CsCu2F5 (P21/c): calculated and measured properties

Volume
- calculated, r²SCAN+U: 15.38 Å³/atom
- calculated, r²SCAN: 15.39 Å³/atom
- lab: 15.53 Å³/atom (293 K, diffraction)